{"compound": "rhombohedral AsAt3", "space_group": "R-3, rhombohedral", "method": "DFT (LDA)", "volume per atom [Å³/atom]": 37.8}
{"compound": "CuAl2-type Ta2Ni", "system": "-1.5% biaxial strain in the (001) plane", "method": "DFT (PBEsol)", "volume per atom [Å³/atom]": 14.9, "experiment": "unstrained Ta2Ni (I4/mcm): volume = 15.69 Å³/atom (diffraction)"}